Simulation summary

Task: estimate the PET-MAD-S 1.6+D3(BJ) (machine-learned potential) result for ZrSi3O8 (Fmm2) (uniaxial strain ∥ [001]: -3%, transverse dimensions constant).
Answer: energy difference ΔE with respect to the unstrained lattice 6.234 meV atom⁻¹ and uniaxial stress σ (positive in tension) -3.188 GPa

Q: What does LDA give for tetragonal WSi2 (remark: without LO-TO splitting)?
A: The top zone-centre optical mode is 451 1/cm.
Experimentally, WSi2 (I4/mmm) has a highest zone-centre phonon of 450 cm⁻¹ (film, Raman scattering).

Task: estimate the revTPSS result for Sn4SeS3 (Pm-3m).
Answer: atomic volume 24.9 Å^3/atom

Task: estimate the SevenNet-l3i5+D3(BJ) (machine-learned potential) result for ordered MoS1.25Se0.75 (Pm) (Pm-ordered, unlike-pair fraction 35%).
Answer: ΔHf -0.88 eV per atom

Task: estimate the LAK result for TaMoC2 (P4/mmm).
Answer: D(E) averaged from about 0.2 eV below to about 0.2 eV above EF 0.456 states/eV per atom and avg. Fermi velocity vF 7.049 10⁵ m/s

Q: What does PBEsol give for Na3Hg (Fm-3m)?
A: The lattice parameter a is 7.586 angstrom, the mass per unit volume is 4.102 g/cm3, the avg. NN distance rNN is 3.285 angstrom, the shortest Na–X distance (X in the first shell) is 3.285 angstrom and the maximum first-shell Na–neighbour separation r_max is 3.285 angstrom.
Experimentally, Na3Hg (α, Na3As type, P63/mmc) has a density of 3.56 g/cm³ (307 K, X-ray density from lattice parameters).

Task: estimate the PBEsol result for Ca2TiBiO6 (Fm-3m).
Answer: atomic volume 13.5 Å^3/atom

Task: estimate the r2SCAN result for B3PAs2 (Imm2) (+0.8% biaxial strain parallel to (100)).
Answer: lattice parameter a 3.317 angstrom, b 10.05 angstrom, c-axis lattice parameter 4.740 angstrom, mass per unit volume 4.483 g/cm3, avg. NN distance rNN 2.006 angstrom and shortest As–X distance (X in the first shell) 2.063 angstrom

Task: estimate the PBE result for PdAu2InSn (P3m1).
Answer: calculated band gap 0.00 eV

Q: What does PBEsol give for AlB2-type MgB2 (P6/mmm)?
A: The lowest Γ-point phonon frequency excluding acoustic modes (imaginary reported as negative) is 344.0 1/cm.

Q: What does PET-MAD-S 1.6 (machine-learned potential) give for β-LiAl (Fd-3m)?
A: The atomic volume is 15.9 Å^3/atom.

Task: estimate the PBE+D3(BJ) result for ZrPI (P3m1).
Answer: lattice parameter a 3.825 angstrom, c-axis lattice parameter 6.230 angstrom, mass per unit volume 5.241 g/cm3 and avg. NN distance rNN 2.694 angstrom